{"formula": "SnGeSi4", "sg": "Cm", "xc": "DFT-r2SCAN", "lattice parameter a [Å]": 11.14, "lattice constant b [Å]": 3.982, "c lattice constant [Å]": 13.26}
{"formula": "W3MoS2Se6", "sg": "P3m1", "case": "S-site As (next to 3 Mo), 1 in 6", "xc": "PBE+D3(BJ)", "lattice parameter a [Å]": 3.257, "c lattice constant [Å]": 25.06, "average distance from the impurity site to the 3 nearest atoms [Å]": 2.526, "relative change in mean atomic volume [%]": -0.010}
{"formula": "Si3GeO8", "sg": "C2", "xc": "DFT-PBE", "lattice parameter a [Å]": 7.187, "lattice constant b [Å]": 7.179, "c lattice constant [Å]": 7.086}
{"formula": "CuZnAl4", "sg": "I422", "xc": "DFT-PBE", "lattice parameter a [Å]": 6.178, "c lattice constant [Å]": 4.926, "crystallographic density Dx [g/cc]": 4.184, "mean nearest-neighbour (NN) spacing [Å]": 2.583, "minimum atomic pair distance r_min [Å]": 2.463}
{"formula": "ordered Cd0.25Zn0.75O", "sg": "Amm2", "case": "Zn-site Cu (site 2 of 2), 8.33% Cu", "xc": "DFT-PBEsol", "lattice parameter a [Å]": 3.280, "lattice constant b [Å]": 7.846, "c lattice constant [Å]": 8.317, "average distance from the impurity site to the 4 nearest atoms [Å]": 2.000, "relative change in mean atomic volume [%]": 0.044}
{"formula": "D0a TaNi3", "xc": "DFT-PBE", "lattice parameter a [Å]": 4.251, "lattice constant b [Å]": 5.115, "c lattice constant [Å]": 4.553, "crystallographic density Dx [g/cc]": 11.98, "mean nearest-neighbour (NN) spacing [Å]": 2.537, "minimum atomic pair distance r_min [Å]": 2.529, "experiment": "a = 4.25, b = 5.114, c = 4.542 Å (diffraction, on the paper's own axes)"}
{"formula": "AlB3N4", "sg": "Pm", "xc": "rev-vdW-DF2", "lattice parameter a [Å]": 4.471, "lattice constant b [Å]": 2.631, "c lattice constant [Å]": 5.221}
{"formula": "CoSi2", "case": "(110) film, about 8 Å thick", "xc": "DFT-PBEsol", "lattice parameter a [Å]": 3.757, "lattice constant b [Å]": 5.313, "mean nearest-neighbour (NN) spacing [Å]": 2.296, "out-of-plane distance between the outermost atoms [Å]": 5.729}
{"formula": "Pt2SSe2Te", "sg": "Pm", "xc": "PBE+D3(BJ)", "lattice parameter a [Å]": 4.926, "lattice constant b [Å]": 3.792, "c lattice constant [Å]": 6.561}
{"formula": "ordered Ba0.5Sr0.5Si2", "sg": "P2/m", "xc": "DFT-PBEsol", "lattice parameter a [Å]": 5.140, "lattice constant b [Å]": 4.022, "c lattice constant [Å]": 6.912}
{"formula": "TaMo2C3", "sg": "P-6m2", "case": "S substituting for C (site 4 of 4), 16.7% S", "xc": "DFT-PBE", "lattice parameter a [Å]": 2.988, "c lattice constant [Å]": 17.70, "average distance from the impurity site to the 6 nearest atoms [Å]": 2.500, "relative change in mean atomic volume [%]": 5.518}
{"formula": "dicobalt silicide", "sg": "Pnma", "xc": "DFT-PBE", "lattice parameter a [Å]": 4.879, "lattice constant b [Å]": 3.711, "c lattice constant [Å]": 7.036, "experiment": "a = 4.918, b = 3.738, c = 7.109 Å (diffraction, on the paper's own axes)"}
{"formula": "SnSi2Ge3", "sg": "P3m1", "case": "Ge-site Bi (next to 1 Si and 3 Sn), 1 in 12", "xc": "DFT-PBE", "lattice parameter a [Å]": 4.132, "c lattice constant [Å]": 10.24, "average distance from the impurity site to the 4 nearest atoms [Å]": 2.806, "relative change in mean atomic volume [%]": 3.246}
{"formula": "ordered TiGe0.5Si1.5", "sg": "C2", "case": "Ti-site Zr (next to 3 Ge and 7 Si), 1 in 12", "xc": "DFT-PBE", "lattice parameter a [Å]": 4.899, "lattice constant b [Å]": 8.409, "c lattice constant [Å]": 4.974, "average distance from the impurity site to the 10 nearest atoms [Å]": 2.775, "relative change in mean atomic volume [%]": 1.477}
{"formula": "ordered Cd0.5Zn0.5O", "sg": "P3m1", "xc": "DFT-PBEsol", "lattice parameter a [Å]": 3.380, "c lattice constant [Å]": 5.636}
{"formula": "cubic Laves phase LuAl2", "xc": "DFT-r2SCAN", "lattice parameter a [Å]": 7.705, "experiment": "a = 7.743 Å (X-ray diffraction)"}
{"formula": "Mg2CdZnO4", "sg": "Pmm2", "xc": "DFT-r2SCAN", "lattice parameter a [Å]": 3.068, "lattice constant b [Å]": 4.378, "c lattice constant [Å]": 6.225}
{"formula": "B2 cobalt aluminide", "case": "Al-site Ru, 1 in 16", "xc": "DFT-PBEsol", "lattice parameter a [Å]": 2.833, "average distance from the impurity site to the 8 nearest atoms [Å]": 2.464, "relative change in mean atomic volume [%]": 1.096}
{"formula": "AgHF2", "sg": "R-3m", "case": "S substituting for F, 1 in 16", "xc": "DFT-PBE", "lattice parameter a [Å]": 3.823, "c lattice constant [Å]": 14.56, "average distance from the dopant site to its nearest neighbor [Å]": 1.746, "relative change in mean atomic volume [%]": 2.456}
{"formula": "pyrochlore La2Ti2O7", "sg": "Fd-3m", "xc": "DFT-r2SCAN", "lattice parameter a [Å]": 10.43, "crystallographic density Dx [g/cc]": 5.685, "mean nearest-neighbour (NN) spacing [Å]": 2.065, "mean bond length at the Ti site for 6-fold coordination [Å]": 1.992, "experiment": "La2Ti2O7 (monoclinic layered perovskite, P21): density 5.78 g/cm³ (theoretical density from unit cell)"}
{"formula": "indium arsenide", "sg": "P3m1", "case": "As-site N, 1 in 18", "xc": "DFT-PBEsol", "lattice parameter a [Å]": 4.252, "c lattice constant [Å]": 6.989, "average distance from the impurity site to the 4 nearest atoms [Å]": 2.241, "relative change in mean atomic volume [%]": -3.230}
{"formula": "SrPt5", "sg": "P6/mmm", "xc": "DFT-PBEsol", "lattice parameter a [Å]": 5.407, "c lattice constant [Å]": 4.348, "crystallographic density Dx [g/cc]": 16.04, "mean nearest-neighbour (NN) spacing [Å]": 2.750, "mean bond length at the Pt site for 6-fold coordination [Å]": 2.682, "experiment": "a = 5.39, c = 4.37 Å (quoted from Pearson's handbooks), density 16.14 g/cm³ (Cu5Ca type)"}
{"formula": "ordered Zr0.5Ti0.5H", "sg": "P-4m2", "xc": "DFT-PBE", "lattice parameter a [Å]": 3.102, "c lattice constant [Å]": 9.597}
{"formula": "chalcopyrite ZnSnP2", "sg": "I-42d", "xc": "DFT (LDA)", "lattice parameter a [Å]": 5.580, "c lattice constant [Å]": 11.20, "crystallographic density Dx [g/cc]": 4.688, "mean nearest-neighbour (NN) spacing [Å]": 2.381, "minimum atomic pair distance r_min [Å]": 2.340, "experiment": "a = 5.65, c = 11.3 Å (chalcopyrite, 298 K), density 4.527 g/cm³ (chalcopyrite, X-ray)"}